{"formula": "Se4SnSr3", "sg": "R3m, rhombohedral", "xc": "r2SCAN+rVV10", "cell volume per atom [Å^3/atom]": 30.1}
{"formula": "CsYZnSe3", "sg": "Cmcm", "xc": "r2SCAN+rVV10", "cell volume per atom [Å^3/atom]": 29.7, "expt.": "volume = 29.82 Å³/atom (153 K, diffraction)"}
{"formula": "HoCuAgIn", "sg": "P4/nmm", "xc": "r²SCAN", "cell volume per atom [Å^3/atom]": 19.1}
{"formula": "AuCsSe", "sg": "Cmcm, orthorhombic", "xc": "r²SCAN", "cell volume per atom [Å^3/atom]": 36.8, "expt.": "volume = 35.34 Å³/atom (diffraction)"}
{"formula": "BrIPd", "sg": "Pc, monoclinic", "xc": "r2SCAN+rVV10", "cell volume per atom [Å^3/atom]": 28.8}
{"formula": "H2LiPd", "sg": "P63/mmc, hexagonal", "xc": "r²SCAN", "cell volume per atom [Å^3/atom]": 9.1}
{"formula": "C3Ta5Zr", "sg": "P31m, trigonal", "xc": "r²SCAN", "cell volume per atom [Å^3/atom]": 14.3}
{"formula": "K2(HTeO3)2·H2O", "sg": "P21, monoclinic", "xc": "r2SCAN+rVV10", "cell volume per atom [Å^3/atom]": 14.0}
{"formula": "H4PtTh2", "sg": "I4/mcm, tetragonal", "xc": "r²SCAN", "cell volume per atom [Å^3/atom]": 12.8}
{"formula": "Cs2SnTe4Zr", "sg": "P2/m, monoclinic", "xc": "r2SCAN+rVV10", "cell volume per atom [Å^3/atom]": 37.6}
{"formula": "AcF6Rh", "sg": "R-3, rhombohedral", "xc": "r²SCAN", "cell volume per atom [Å^3/atom]": 12.8}
{"formula": "F6LaNi", "sg": "P-1, triclinic", "xc": "r2SCAN+U", "cell volume per atom [Å^3/atom]": 11.7}